Relaxed structures from a DFT study of Er on Si's site in ZrSiO4 (I41/amd)

They can include metastable forms and reference structures, such as a clean host or a free molecule. Learned potentials proposed many of the starting structures, and made any amorphous part.

A periodic cell (ErO64Si15Zr16, charge -1), relaxed in r2SCAN with forces of up to 0.21 eV/Å left:
96
Lattice="6.6226 -6.6226 5.988 6.6226 6.6226 5.988 -6.6226 -6.6226 5.988" pbc="T T T"
O -1.206 -1.621 2.654
O 1.239 -1.599 2.714
Si -0.01 -1.647 3.746
O 1.447 1.228 3.782
Zr 3.382 1.611 3.909
O 3.321 -2.905 4.194
O 3.434 -0.482 4.155
O -0.007 -2.901 4.789
O -0.13 -0.506 4.896
Zr -0.001 -4.971 5.24
Si 3.3 -1.665 5.237
O 4.457 -5.083 5.57
O 2.065 -4.975 5.691
O -4.581 -4.919 5.712
O -2.115 -4.922 5.698
O 4.597 1.642 5.733
O 2.145 1.775 5.88
O 2.059 -1.64 6.278
O 4.48 -1.539 6.325
Zr 6.569 -1.604 6.588
Si 3.322 -4.972 6.728
O 6.191 -3.535 6.731
Zr -0.022 -1.685 6.728
Zr 6.625 5.07 6.701
Si -3.336 -4.993 6.756
Si 3.402 1.689 6.84
O 6.639 -6.184 6.962
O -0.006 -6.18 7.132
O 0.005 -3.757 7.145
O 6.652 0.462 7.176
O 6.641 2.911 7.182
O -3.303 -6.227 7.788
O 3.37 -6.169 7.819
O 3.365 -3.725 7.761
O -3.554 -3.819 7.878
O 3.357 0.455 7.885
O 3.454 2.909 7.896
Zr -3.306 -8.286 8.234
Zr 3.341 -8.247 8.233
Si 0.041 -4.972 8.229
Er 7.088 -4.594 8.202
Zr 3.303 -1.647 8.231
Si 6.618 1.686 8.237
O -1.205 -8.23 8.582
O 1.251 -8.15 8.584
O 7.772 -1.909 8.597
O -1.25 -1.718 8.64
O 1.207 -1.691 8.624
O 5.359 -1.625 8.68
O 1.268 -4.955 9.281
O -1.185 -4.948 9.291
O 5.409 1.646 9.333
O 7.833 1.665 9.32
O 5.449 -4.909 9.478
Si 0.025 -8.198 9.633
Zr 3.451 -4.957 9.748
Si -0.012 -1.679 9.692
Si 6.594 -1.685 9.713
Zr 9.902 1.636 9.73
Zr 3.306 1.674 9.768
O 3.297 -2.864 10.139
O 9.851 -0.478 10.113
O 3.284 -9.48 10.16
O 3.344 -7.05 10.177
O 9.955 -2.893 10.164
O 3.27 -0.416 10.193
O 0.085 -9.456 10.598
O -0.012 -7.005 10.741
O -0.019 -0.432 10.697
O 0.008 -2.869 10.792
O 6.662 -2.901 10.791
O 6.671 -0.451 10.763
Zr -0.082 -11.563 11.144
Si 3.294 -8.274 11.234
Zr 0.065 -4.919 11.226
Si 3.302 -1.661 11.226
Si 9.932 -1.667 11.22
Zr 6.66 -5.03 11.294
O 2.109 -4.955 11.654
O 4.544 -4.985 11.74
O 4.484 -8.36 12.339
O 2.068 -8.255 12.29
O 2.098 -1.683 12.311
O 4.543 -1.678 12.264
O 8.732 -1.668 12.3
O 11.159 -1.634 12.272
Zr 6.638 -1.659 12.688
Si 3.298 -4.978 12.752
O 6.629 -6.211 13.186
O 6.627 -3.729 13.173
O 3.254 -6.214 13.806
O 3.286 -3.76 13.823
Zr 3.283 -8.303 14.221
Si 6.632 -4.961 14.218
O 5.377 -4.972 15.246
O 7.859 -4.962 15.274

A periodic cell (ErO64Si15Zr16, charge +1), relaxed in r2SCAN with forces of up to 0.32 eV/Å left:
96
Lattice="6.6226 -6.6226 5.988 6.6226 6.6226 5.988 -6.6226 -6.6226 5.988" pbc="T T T"
O -1.247 -1.725 2.709
O 1.199 -1.614 2.712
O 1.465 1.25 3.719
Si -0.029 -1.675 3.781
Zr 3.452 1.567 3.92
O 3.291 -2.922 4.164
O 3.38 -0.508 4.167
O -0.01 -2.921 4.822
O -0.1 -0.516 4.915
Zr -0.003 -4.974 5.235
Si 3.259 -1.7 5.238
O 4.435 -5.086 5.552
O 2.04 -4.969 5.654
O -2.213 -4.95 5.65
O 4.649 1.632 5.738
O 2.202 1.706 5.846
O -4.813 -4.988 6.091
O 2.04 -1.692 6.315
O 4.451 -1.549 6.306
Zr 6.518 -1.529 6.566
Si 3.285 -4.993 6.694
Si -3.335 -5.033 6.8
O 6.135 -3.495 6.771
Zr -0.03 -1.669 6.787
Si 3.448 1.659 6.827
Zr 6.581 5.024 6.836
O -0.024 -6.171 7.132
O 6.695 0.505 7.141
O -0.016 -3.744 7.16
O 6.648 2.939 7.183
O 6.194 -6.011 7.626
O -3.191 -6.238 7.85
O 3.246 -6.209 7.768
O 3.348 -3.765 7.759
O -3.441 -3.809 7.901
O 3.376 0.439 7.882
O 3.456 2.88 7.88
Zr -3.313 -8.309 8.224
Zr 3.302 -8.283 8.232
Si 0.045 -4.961 8.224
Er 7.467 -4.218 8.15
Zr 3.281 -1.663 8.235
Si 6.645 1.697 8.232
O -1.218 -8.225 8.577
O 1.225 -8.154 8.574
O 7.774 -1.88 8.575
O 5.351 -1.54 8.63
O -1.23 -1.585 8.719
O 1.199 -1.592 8.712
O 5.58 -5.36 8.832
O -1.138 -4.919 9.327
O 1.295 -4.947 9.268
O 5.43 1.632 9.317
O 7.856 1.66 9.3
Si 0.006 -8.158 9.628
Zr 3.387 -5.007 9.629
Si 6.56 -1.698 9.679
Zr 3.338 1.649 9.718
Zr 9.917 1.628 9.67
Si -0.007 -1.552 9.809
O 3.316 -2.882 10.115
O 9.838 -0.475 10.111
O 3.222 -9.532 10.185
O 3.323 -7.086 10.151
O 9.965 -2.905 10.159
O 3.233 -0.416 10.209
O 0.045 -9.402 10.621
O 6.571 -3.062 10.566
O -0.012 -6.959 10.724
O 6.662 -0.518 10.781
O 0.006 -2.799 10.851
O -0.027 -0.353 10.938
Zr -0.157 -11.415 11.179
Si 3.279 -8.303 11.237
Zr 0.111 -4.87 11.216
Si 3.277 -1.681 11.225
Si 9.917 -1.68 11.216
Zr 6.802 -5.086 11.274
O 4.621 -4.997 11.517
O 2.175 -4.956 11.595
O 4.538 -1.705 12.245
O 4.491 -8.362 12.335
O 2.056 -8.281 12.303
O 2.076 -1.655 12.336
O 8.693 -1.733 12.272
O 11.131 -1.631 12.304
Si 3.419 -4.976 12.639
Zr 6.612 -1.659 12.692
O 6.683 -3.728 13.135
O 6.685 -6.181 13.192
O 3.371 -6.198 13.729
O 3.384 -3.77 13.737
Zr 3.331 -8.265 14.222
Si 6.679 -4.93 14.229
O 5.412 -4.926 15.249
O 7.872 -4.929 15.341

A periodic cell (ErO64Si15Zr16, charge +3), relaxed in r2SCAN with forces of up to 0.27 eV/Å left:
96
Lattice="6.6226 -6.6226 5.988 6.6226 6.6226 5.988 -6.6226 -6.6226 5.988" pbc="T T T"
O -1.205 -1.575 2.612
O 1.202 -1.596 2.64
O 1.414 1.34 3.572
Si -0.014 -1.627 3.73
Zr 3.452 1.509 3.898
O 3.292 -2.956 4.163
O 3.362 -0.537 4.179
O -0.023 -2.884 4.763
O -0.081 -0.459 4.847
Zr 0.004 -4.953 5.24
Si 3.27 -1.745 5.239
O 4.465 -5.16 5.553
O -2.222 -4.986 5.607
O 2.054 -4.998 5.65
O 4.639 1.605 5.718
O 2.193 1.637 5.776
O -4.847 -5.009 6.167
O 2.054 -1.706 6.308
O 4.487 -1.663 6.308
Zr 6.496 -1.454 6.648
Si 3.293 -5.023 6.696
Zr -0.015 -1.65 6.729
Si -3.306 -5.082 6.781
Si 3.423 1.633 6.791
Zr 6.627 4.837 6.755
O 6.001 -3.846 6.949
O -0.032 -6.181 7.147
O -0.04 -3.741 7.136
O 6.691 0.481 7.129
O 6.654 2.871 7.152
O -3.151 -6.269 7.847
O 3.299 -6.21 7.812
O 3.314 -3.782 7.753
O 3.388 0.409 7.847
O 3.434 2.865 7.835
O 5.853 -5.16 7.892
O -3.308 -3.816 7.855
Er 7.771 -3.903 8.139
Zr -3.291 -8.342 8.22
Zr 3.293 -8.289 8.23
Si 0.002 -4.958 8.207
Zr 3.265 -1.695 8.233
Si 6.661 1.666 8.237
O -1.209 -8.321 8.631
O 1.22 -8.268 8.65
O 7.788 -1.72 8.591
O 5.385 -1.58 8.622
O -1.201 -1.593 8.703
O 1.214 -1.602 8.683
O 5.427 -4.869 9.163
O 1.235 -4.95 9.267
O -1.166 -4.932 9.326
O 5.439 1.634 9.291
O 7.865 1.641 9.294
Si -0.003 -8.262 9.702
Zr 3.267 -4.995 9.693
Si 6.573 -1.617 9.722
Zr 3.379 1.63 9.668
Zr 9.916 1.608 9.677
Si 0.023 -1.594 9.778
O 3.303 -2.88 10.111
O 9.884 -2.924 10.128
O 9.879 -0.49 10.105
O 3.269 -9.551 10.164
O 3.278 -7.1 10.178
O 3.251 -0.422 10.193
O 6.686 -2.943 10.643
O -0.022 -9.456 10.817
O -0.019 -7.02 10.761
O 0.027 -2.852 10.806
O 6.622 -0.438 10.804
O 0.011 -0.41 10.932
Zr -0.119 -11.536 11.061
Si 3.262 -8.337 11.241
Zr 6.774 -5.026 11.23
Zr 0.079 -4.921 11.175
Si 3.304 -1.681 11.219
Si 9.917 -1.701 11.208
O 4.6 -4.975 11.536
O 2.139 -4.966 11.616
O 2.03 -8.416 12.329
O 4.494 -8.328 12.319
O 2.094 -1.679 12.314
O 4.556 -1.717 12.252
O 8.715 -1.682 12.3
O 11.162 -1.675 12.262
Si 3.403 -4.974 12.648
Zr 6.626 -1.661 12.716
O 6.69 -6.192 13.145
O 6.707 -3.741 13.108
O 3.353 -6.205 13.726
O 3.363 -3.783 13.751
Zr 3.416 -8.22 14.223
Si 6.691 -4.951 14.179
O 5.431 -4.956 15.218
O 7.87 -4.943 15.324

A periodic cell (ErO64Si15Zr16, atomic moments summing to 1 μB), relaxed in r2SCAN with forces of up to 0.27 eV/Å left:
96
Lattice="6.6226 -6.6226 5.988 6.6226 6.6226 5.988 -6.6226 -6.6226 5.988" pbc="T T T"
O -1.212 -1.609 2.662
O 1.23 -1.6 2.714
O 1.415 1.251 3.725
Si -0.013 -1.641 3.753
Zr 3.411 1.604 3.861
O 3.333 -2.9 4.198
O 3.397 -0.474 4.166
O -0.011 -2.893 4.798
O -0.109 -0.496 4.898
Zr -0.002 -4.965 5.247
Si 3.308 -1.666 5.248
O 4.479 -5.089 5.591
O 2.075 -4.976 5.692
O -4.558 -4.949 5.674
O -2.105 -4.927 5.708
O 4.582 1.64 5.715
O 2.116 1.694 5.822
O 2.075 -1.658 6.299
O 4.508 -1.55 6.322
O 6.258 -3.497 6.637
Si 3.329 -4.986 6.734
Zr -0.022 -1.686 6.724
Zr 6.582 -1.466 6.668
Zr 6.625 5.086 6.726
Si -3.34 -5.001 6.751
Si 3.372 1.662 6.809
O 6.674 -6.137 6.985
O 0.006 -6.195 7.146
O 0.014 -3.764 7.148
O 6.644 0.515 7.201
O 6.635 2.941 7.186
O -3.279 -6.219 7.808
O 3.341 -6.182 7.828
O 3.387 -3.738 7.769
O -3.574 -3.819 7.868
O 3.361 0.439 7.87
O 3.396 2.89 7.861
Zr -3.316 -8.294 8.235
Zr 3.333 -8.262 8.242
Si 0.047 -4.98 8.227
Er 7.021 -4.487 8.241
Zr 3.294 -1.659 8.236
Si 6.617 1.744 8.265
O -1.217 -8.24 8.613
O 1.232 -8.192 8.621
O 7.771 -1.883 8.603
O -1.25 -1.733 8.644
O 1.206 -1.693 8.629
O 5.388 -1.647 8.658
O 1.259 -4.958 9.294
O -1.182 -4.948 9.29
O 5.399 1.677 9.338
O 7.833 1.684 9.337
O 5.414 -4.915 9.489
Si 0.004 -8.219 9.67
Si -0.014 -1.701 9.693
Si 6.597 -1.675 9.734
Zr 9.907 1.634 9.745
Zr 3.413 -4.969 9.762
Zr 3.307 1.665 9.758
O 3.291 -2.871 10.146
O 9.852 -0.488 10.123
O 3.284 -9.491 10.159
O 3.325 -7.058 10.184
O 9.947 -2.908 10.167
O 3.298 -0.431 10.183
O 0.074 -9.524 10.608
O -0.023 -0.462 10.716
O -0.023 -7.024 10.775
O 0.005 -2.877 10.798
O 6.664 -2.913 10.778
O 6.654 -0.447 10.777
Zr -0.046 -11.652 11.126
Si 3.283 -8.285 11.238
Zr 0.053 -4.896 11.227
Si 3.305 -1.667 11.233
Si 9.927 -1.679 11.229
Zr 6.607 -5.034 11.306
O 2.087 -4.964 11.667
O 4.522 -4.991 11.749
O 4.476 -8.362 12.342
O 2.048 -8.258 12.292
O 2.095 -1.665 12.312
O 4.545 -1.692 12.277
O 8.721 -1.68 12.308
O 11.156 -1.635 12.282
Zr 6.63 -1.669 12.707
Si 3.277 -4.982 12.764
O 6.604 -6.226 13.182
O 6.619 -3.745 13.171
O 3.234 -6.22 13.816
O 3.275 -3.765 13.833
Zr 3.296 -8.298 14.225
Si 6.618 -4.981 14.215
O 5.372 -5.002 15.25
O 7.851 -4.999 15.265

A periodic cell (ErO64Si15Zr16, charge +2, atomic moments summing to 0.8 μB), relaxed in r2SCAN with forces of up to 0.58 eV/Å left:
96
Lattice="6.6226 -6.6226 5.988 6.6226 6.6226 5.988 -6.6226 -6.6226 5.988" pbc="T T T"
O -1.248 -1.717 2.69
O 1.178 -1.584 2.682
O 1.414 1.281 3.691
Si -0.036 -1.664 3.772
Zr 3.439 1.549 3.914
O 3.28 -2.928 4.157
O 3.348 -0.513 4.174
O 0.002 -2.906 4.813
O -0.124 -0.482 4.885
Zr 0.008 -4.964 5.235
Si 3.245 -1.714 5.239
O 4.471 -5.106 5.587
O -2.196 -4.955 5.644
O 2.056 -4.959 5.666
O 4.639 1.622 5.734
O 2.207 1.683 5.836
O -4.793 -4.976 6.092
O 2.034 -1.701 6.323
O 4.448 -1.586 6.3
Zr 6.502 -1.531 6.562
Si 3.296 -5 6.706
Si -3.312 -5.037 6.795
O 6.177 -3.538 6.792
Zr -0.033 -1.658 6.778
Si 3.447 1.649 6.831
Zr 6.584 4.922 6.799
O -0.031 -6.159 7.134
O 6.691 0.482 7.139
O -0.029 -3.731 7.159
O 6.656 2.899 7.178
O 6.208 -5.995 7.685
O 3.249 -6.209 7.793
O 3.383 -3.788 7.796
O -3.193 -6.239 7.853
O -3.4 -3.801 7.892
O 3.38 0.428 7.882
O 3.451 2.874 7.875
Zr -3.319 -8.314 8.221
Zr 3.293 -8.293 8.233
Si 0.006 -4.948 8.22
Er 7.587 -4.078 8.157
Zr 3.278 -1.666 8.239
Si 6.655 1.663 8.239
O -1.227 -8.219 8.579
O 1.218 -8.148 8.579
O 7.783 -1.832 8.582
O 5.352 -1.546 8.623
O 5.614 -5.375 8.728
O -1.223 -1.576 8.72
O 1.199 -1.591 8.713
O -1.167 -4.918 9.331
O 1.248 -4.938 9.278
O 5.44 1.628 9.319
O 7.868 1.643 9.303
Si -0.004 -8.154 9.627
Zr 3.268 -5.005 9.673
Si 6.555 -1.68 9.682
Zr 3.355 1.644 9.714
Zr 9.929 1.625 9.682
Si -0.003 -1.548 9.811
O 3.298 -2.884 10.12
O 9.851 -0.472 10.116
O 3.231 -9.534 10.18
O 3.312 -7.086 10.158
O 9.937 -2.911 10.156
O 3.237 -0.418 10.209
O 6.578 -3.074 10.524
O 0.031 -9.395 10.626
O -0.025 -6.961 10.727
O 0.002 -2.81 10.843
O 6.653 -0.513 10.794
O -0.018 -0.361 10.956
Zr -0.119 -11.402 11.152
Si 3.275 -8.31 11.24
Zr 0.082 -4.891 11.221
Si 3.279 -1.681 11.226
Si 9.91 -1.684 11.216
Zr 6.815 -5.059 11.31
O 4.609 -4.989 11.497
O 2.159 -4.963 11.607
O 4.54 -1.709 12.245
O 4.493 -8.351 12.332
O 2.05 -8.308 12.308
O 2.077 -1.666 12.333
O 8.688 -1.729 12.276
O 11.131 -1.639 12.299
Si 3.422 -4.972 12.64
Zr 6.609 -1.637 12.702
O 6.69 -3.719 13.134
O 6.687 -6.174 13.195
O 3.383 -6.193 13.729
O 3.384 -3.77 13.738
Zr 3.352 -8.243 14.223
Si 6.685 -4.922 14.23
O 5.42 -4.919 15.251
O 7.88 -4.921 15.339

A periodic cell (ErO64Si15Zr16, atomic moments summing to 1 μB), relaxed in r2SCAN with forces of up to 0.26 eV/Å left:
96
Lattice="6.6226 -6.6226 5.988 6.6226 6.6226 5.988 -6.6226 -6.6226 5.988" pbc="T T T"
O -1.251 -1.693 2.681
O 1.174 -1.455 2.659
Si -0.035 -1.643 3.743
Zr 3.556 1.67 3.738
O 3.248 -2.843 4.148
O 3.354 -0.406 4.177
O 0.024 -2.883 4.787
O -0.026 -0.441 4.841
Zr 0.008 -4.983 5.231
Si 3.303 -1.635 5.236
O 4.477 -4.92 5.608
O -4.569 -5.005 5.69
O -2.095 -5.004 5.701
O 2.081 -4.976 5.687
O 4.505 1.661 5.665
O 1.951 1.486 6.038
O 4.521 -1.667 6.299
O 2.092 -1.632 6.311
Zr 6.576 4.923 6.637
Si -3.331 -4.97 6.724
Si 3.326 -4.978 6.742
Zr 0 -1.678 6.717
Zr 6.605 -1.735 6.694
O 6.364 -6.351 6.844
Si 3.369 1.626 6.818
O 6.629 -3.721 6.967
O 0.058 -6.197 7.133
O 0.047 -3.768 7.129
O 6.613 0.405 7.177
O 6.617 2.841 7.177
O 3.362 -6.213 7.789
O -3.369 -3.77 7.82
O 3.362 -3.768 7.818
O -3.51 -6.147 7.85
O 3.422 0.406 7.87
O 3.362 2.858 7.857
Zr -3.34 -8.29 8.24
Zr 3.305 -8.287 8.234
Si 0.136 -4.982 8.2
Zr 3.324 -1.695 8.238
Si 6.6 1.621 8.246
Er 7.15 -5.194 8.276
O 1.208 -8.254 8.627
O -1.251 -8.204 8.636
O -1.228 -1.76 8.604
O 1.229 -1.749 8.612
O 7.844 -1.777 8.701
O 5.398 -1.688 8.654
O -1.101 -5.001 9.254
O 1.315 -4.987 9.292
O 5.393 1.644 9.335
O 7.821 1.636 9.32
O 5.466 -5.005 9.497
Si -0.016 -8.255 9.692
Zr 3.437 -4.985 9.749
Si -0.001 -1.735 9.665
Si 6.598 -1.693 9.741
Zr 3.296 1.634 9.755
Zr 9.897 1.656 9.763
O 8.173 -4.784 10.034
O 10.038 -2.884 10.147
O 3.271 -9.524 10.18
O 3.31 -7.076 10.158
O 3.331 -2.894 10.176
O 3.276 -0.455 10.166
O 9.916 -0.451 10.166
O -0.03 -9.5 10.702
O 0.003 -0.484 10.652
O -0.003 -7.055 10.787
O -0.015 -2.94 10.763
O 6.618 -0.442 10.782
O 6.519 -2.858 10.874
Zr -0.075 -11.611 11.174
Si 3.294 -8.291 11.232
Zr 0.067 -5.009 11.246
Si 3.289 -1.67 11.236
Si 9.924 -1.682 11.223
Zr 6.51 -4.961 11.366
O 2.068 -4.984 11.676
O 4.468 -4.971 11.746
O 2.086 -8.264 12.313
O 4.518 -8.309 12.296
O 2.066 -1.698 12.3
O 8.692 -1.716 12.276
O 11.12 -1.725 12.303
O 4.487 -1.605 12.333
Zr 6.605 -1.653 12.715
Si 3.241 -4.973 12.78
O 6.517 -6.226 13.216
O 6.541 -3.738 13.216
O 3.258 -6.195 13.838
O 3.237 -3.742 13.831
Zr 3.299 -8.273 14.228
Si 6.587 -4.983 14.254
O 5.351 -4.969 15.295
O 7.841 -4.988 15.273

A periodic cell (ErO64Si15Zr16, charge -1), relaxed in r2SCAN with forces of up to 0.11 eV/Å left:
96
Lattice="6.6226 -6.6226 5.988 6.6226 6.6226 5.988 -6.6226 -6.6226 5.988" pbc="T T T"
O -1.218 -1.595 2.669
O 1.221 -1.594 2.67
Si 0.001 -1.64 3.733
Zr 3.328 1.654 3.843
O 3.314 -2.873 4.175
O 3.347 -0.44 4.174
O 0.001 -2.878 4.787
O -0.001 -0.447 4.838
Zr 0 -4.969 5.239
Si 3.316 -1.653 5.239
O -4.521 -4.97 5.64
O 4.523 -4.966 5.641
O -2.09 -4.968 5.69
O 2.091 -4.97 5.69
O 4.563 1.655 5.705
O 2.112 1.658 5.858
O 2.097 -1.654 6.302
O 4.529 -1.627 6.305
Zr 6.624 -1.64 6.635
Zr 6.624 4.947 6.633
Si -3.328 -4.969 6.745
Si 3.329 -4.969 6.745
Zr 0.001 -1.674 6.706
O 6.621 -6.342 6.796
O 6.63 -3.597 6.8
Si 3.374 1.655 6.818
O 0 -6.178 7.132
O 0.001 -3.759 7.132
O 6.623 0.438 7.181
O 6.624 2.87 7.183
O -3.371 -6.189 7.808
O 3.375 -6.188 7.808
O -3.373 -3.75 7.809
O 3.372 -3.749 7.809
O 3.4 0.424 7.868
O 3.402 2.883 7.87
Zr -3.325 -8.266 8.234
Zr 3.326 -8.266 8.233
Si 0 -4.969 8.218
Er 6.62 -4.972 8.234
Zr 3.326 -1.672 8.233
Si 6.623 1.654 8.248
O -1.229 -8.191 8.596
O 1.231 -8.19 8.597
O -1.229 -1.748 8.596
O 1.23 -1.748 8.595
O 5.404 -1.719 8.658
O 7.843 -1.716 8.657
O -1.216 -4.969 9.284
O 1.216 -4.969 9.284
O 5.414 1.653 9.334
O 7.833 1.653 9.335
Si 0 -8.218 9.647
Si 0.001 -1.72 9.646
O 5.248 -4.965 9.67
O 7.996 -4.976 9.666
Si 6.624 -1.675 9.721
Zr 3.293 -4.968 9.833
Zr 3.329 1.654 9.759
Zr 9.918 1.654 9.76
O 3.31 -9.495 10.163
O 3.281 -7.063 10.162
O 3.279 -2.873 10.161
O 9.964 -2.873 10.161
O 3.31 -0.441 10.163
O 9.939 -0.442 10.164
O -0.001 -9.48 10.607
O 0.002 -0.456 10.604
O 0 -7.03 10.761
O 0.001 -2.909 10.761
O 6.627 -2.868 10.825
O 6.623 -0.437 10.777
Zr 0.001 -11.591 11.114
Si 3.309 -8.276 11.227
Zr 0 -4.97 11.227
Si 3.309 -1.661 11.227
Si 9.938 -1.661 11.227
Zr 6.623 -4.969 11.338
O 2.061 -4.968 11.693
O 4.513 -4.968 11.85
O 4.528 -8.277 12.291
O 2.095 -8.248 12.292
O 2.096 -1.689 12.292
O 4.528 -1.661 12.29
O 8.72 -1.659 12.292
O 11.152 -1.691 12.292
Zr 6.624 -1.641 12.695
Si 3.249 -4.969 12.808
O 6.625 -6.214 13.188
O 6.624 -3.723 13.188
O 3.221 -6.199 13.858
O 3.221 -3.739 13.859
Zr 3.298 -8.294 14.22
Si 6.624 -4.968 14.221
O 5.378 -4.969 15.253
O 7.869 -4.967 15.254

A periodic cell (ErO64Si15Zr16, charge -1), relaxed in r2SCAN with forces of up to 0.60 eV/Å left:
96
Lattice="6.6226 -6.6226 5.988 6.6226 6.6226 5.988 -6.6226 -6.6226 5.988" pbc="T T T"
O 1.213 -1.504 2.628
O -1.216 -1.6 2.652
Si 0.006 -1.611 3.708
Zr 3.364 1.687 3.842
O 3.29 -2.838 4.142
O 3.368 -0.414 4.16
O 0.035 -2.842 4.767
O 0.002 -0.386 4.776
Zr 0.007 -4.95 5.22
Si 3.328 -1.63 5.222
O 4.506 -4.894 5.595
O -4.53 -4.974 5.651
O -2.089 -4.953 5.673
O 2.09 -4.964 5.675
O 4.585 1.677 5.697
O 2.129 1.656 5.862
O 2.107 -1.609 6.279
O 4.544 -1.64 6.288
Zr 6.631 4.916 6.585
O 6.444 -6.394 6.686
Si -3.321 -4.943 6.736
Si 3.336 -4.941 6.723
Zr 6.636 -1.694 6.662
Zr 0.015 -1.64 6.681
Si 3.396 1.667 6.811
O 6.639 -3.664 6.881
O 0.007 -6.162 7.123
O 0.011 -3.74 7.109
O 6.633 0.426 7.17
O 6.646 2.861 7.165
O -3.389 -6.156 7.81
O 3.42 -6.166 7.783
O -3.328 -3.72 7.791
O 3.344 -3.728 7.792
O 3.429 0.438 7.86
O 3.41 2.896 7.862
Zr 3.338 -8.254 8.219
Zr -3.311 -8.246 8.214
Er 6.708 -5.157 8.237
Si 0.024 -4.946 8.201
Zr 3.344 -1.657 8.217
Si 6.632 1.644 8.232
O -1.218 -8.198 8.607
O 1.238 -8.197 8.604
O 1.25 -1.766 8.552
O -1.21 -1.736 8.57
O 5.418 -1.698 8.652
O 7.86 -1.685 8.655
O -1.188 -4.955 9.273
O 1.243 -4.964 9.264
O 5.422 1.675 9.319
O 7.844 1.663 9.317
O 5.292 -4.819 9.614
Si 0.029 -1.723 9.608
Si 0.012 -8.225 9.662
O 8.047 -4.821 9.686
Si 6.637 -1.652 9.717
Zr 3.331 1.67 9.749
Zr 9.925 1.677 9.735
Zr 3.336 -4.942 9.801
O 3.306 -7.04 10.14
O 9.983 -2.844 10.142
O 3.32 -0.423 10.148
O 3.311 -9.479 10.156
O 3.284 -2.852 10.154
O 9.965 -0.416 10.155
O 0.076 -0.446 10.535
O 0.009 -9.474 10.656
O 0.018 -2.908 10.729
O 0.012 -7.034 10.766
O 6.625 -0.404 10.763
O 6.643 -2.812 10.854
Zr -0.014 -11.596 11.111
Si 3.319 -8.252 11.211
Zr 0.028 -4.984 11.213
Si 3.319 -1.637 11.215
Si 9.947 -1.639 11.213
Zr 6.648 -4.903 11.32
O 2.084 -4.956 11.668
O 4.532 -4.964 11.805
O 2.107 -8.238 12.282
O 4.545 -8.248 12.265
O 2.104 -1.658 12.279
O 11.156 -1.722 12.275
O 4.534 -1.625 12.288
O 8.731 -1.618 12.284
Zr 6.633 -1.616 12.694
Si 3.274 -4.953 12.778
O 6.639 -6.193 13.168
O 6.632 -3.703 13.179
O 3.246 -6.177 13.837
O 3.242 -3.718 13.825
Zr 3.315 -8.272 14.206
Si 6.639 -4.954 14.208
O 5.39 -4.948 15.238
O 7.88 -4.936 15.244

A periodic cell (ErO64Si15Zr16, charge -1), relaxed in r2SCAN with forces of up to 0.60 eV/Å left:
96
Lattice="6.6226 -6.6226 5.988 6.6226 6.6226 5.988 -6.6226 -6.6226 5.988" pbc="T T T"
O 1.172 -1.491 2.636
O -1.252 -1.672 2.692
Si -0.022 -1.642 3.735
Zr 3.376 1.667 3.897
O 3.253 -2.859 4.151
O 3.331 -0.44 4.189
O 0.025 -2.873 4.793
O 0.022 -0.42 4.806
Si 3.306 -1.662 5.246
Zr -0.009 -4.977 5.25
O 4.462 -4.906 5.591
O -4.581 -5.012 5.712
O -2.119 -5.01 5.706
O 2.063 -4.979 5.7
O 4.581 1.643 5.736
O 2.121 1.561 5.916
O 2.096 -1.655 6.315
O 4.527 -1.672 6.304
Zr 6.59 4.894 6.609
O 6.278 -6.427 6.726
Si 3.317 -4.977 6.741
Zr 0.004 -1.667 6.71
Zr 6.617 -1.736 6.696
Si -3.345 -4.968 6.767
O 6.581 -3.714 6.93
Si 3.393 1.618 6.852
O -0.01 -3.768 7.141
O -0.002 -6.191 7.151
O 6.629 0.394 7.196
O 6.633 2.831 7.187
O 3.365 -6.213 7.787
O 3.351 -3.772 7.822
O -3.327 -3.738 7.811
O -3.49 -6.161 7.867
O 3.44 0.395 7.906
O 3.383 2.852 7.898
Zr -3.338 -8.273 8.241
Zr 3.312 -8.293 8.244
Er 6.923 -5.242 8.228
Si 0.028 -4.976 8.233
Zr 3.332 -1.697 8.244
Si 6.612 1.615 8.256
O -1.245 -8.224 8.644
O 1.211 -8.241 8.63
O 1.241 -1.798 8.588
O -1.218 -1.74 8.597
O 5.405 -1.704 8.665
O 7.847 -1.733 8.698
O -1.189 -4.995 9.301
O 1.253 -4.992 9.289
O 5.404 1.646 9.349
O 7.828 1.638 9.336
O 5.375 -4.975 9.539
Si 0.017 -1.752 9.642
Si -0.01 -8.261 9.695
Si 6.611 -1.68 9.745
Zr 9.9 1.652 9.748
Zr 3.391 -4.984 9.785
O 8.071 -4.666 9.782
Zr 3.303 1.631 9.781
O 3.276 -9.522 10.196
O 3.289 -7.078 10.159
O 3.315 -2.892 10.182
O 10.023 -2.861 10.162
O 3.284 -0.461 10.177
O 9.933 -0.437 10.183
O 0.075 -0.485 10.589
O -0.013 -9.512 10.69
O 0.002 -7.071 10.798
O -0.008 -2.942 10.755
O 6.617 -0.429 10.789
O 6.54 -2.832 10.888
Zr -0.07 -11.631 11.146
Si 3.298 -8.286 11.238
Zr 0.042 -5.018 11.236
Si 3.296 -1.673 11.244
Si 9.925 -1.668 11.238
Zr 6.648 -4.927 11.329
O 2.09 -4.988 11.676
O 4.529 -4.971 11.775
O 2.09 -8.271 12.317
O 4.533 -8.274 12.284
O 11.118 -1.768 12.314
O 2.073 -1.697 12.301
O 8.695 -1.679 12.292
O 4.497 -1.617 12.334
Zr 6.605 -1.644 12.723
Si 3.281 -4.976 12.776
O 6.614 -6.222 13.189
O 6.615 -3.735 13.204
O 3.261 -6.198 13.841
O 3.243 -3.743 13.831
Zr 3.307 -8.297 14.233
Si 6.624 -4.987 14.231
O 5.372 -4.98 15.261
O 7.857 -4.979 15.278
